{"compound": "V8MoCr2", "space_group": "No. 12", "method": "DFT-r2SCAN", "magnetization M [μB/atom]": 0.00}
{"compound": "La3Rh2In3", "space_group": "P-62m", "method": "DFT-r2SCAN", "atomic volume [A^3/atom]": 25.7}
{"compound": "CsSrPO4", "space_group": "No. 11", "method": "DFT-r2SCAN", "bulk elastic modulus [GPa]": 31}
{"compound": "TaFeGe", "space_group": "Pnma", "system": "double counting: fixed, bands: r2scan, kelvin: 600", "method": "r²SCAN+DMFT at 600 K with a fixed double counting", "magnetic-ion PDOS normalized to the total DOS at the poorer DMFT gap edge (0 when the gap is absent or determined by a wide band) [%]": 0.00}
{"compound": "V3Si2O8", "space_group": "No. 14", "system": "(10-1) surface", "method": "DFT-r2SCAN", "WF [eV]": 4.94}
{"compound": "TiSnO4", "space_group": "Cmmm", "method": "DFT-r2SCAN", "atomic volume [A^3/atom]": 11.2}
{"compound": "Ba2CaP2", "space_group": "Ibam", "method": "r²SCAN+rVV10", "G-modulus [GPa]": 16, "Young's modulus of elasticity [GPa]": 42}
{"compound": "Y3CuSnSe7", "space_group": "No. 173", "method": "DFT-r2SCAN", "enthalpy of formation [eV per atom]": -1.49}
{"compound": "K3B6O10Br", "space_group": "R3m", "system": "(11-20) surface", "method": "r²SCAN+rVV10", "ionization potential [eV]": 5.70}
{"compound": "Ti2NbC3", "space_group": "Immm", "method": "DFT-r2SCAN", "magnetization M [μB/atom]": 0.00}
{"compound": "LaIn3S6", "space_group": "No. 11", "method": "DFT-r2SCAN", "remark": "the crystal is unstable", "decomposition energy for release of solid S [eV per S atom]": 0.55}
{"compound": "C36 ZrFe2", "space_group": "No. 194", "method": "DFT-r2SCAN", "atomic volume [A^3/atom]": 15.0, "observed": "ZrFe2 (Fd-3m): volume = 14.83 Å³/atom (diffraction)"}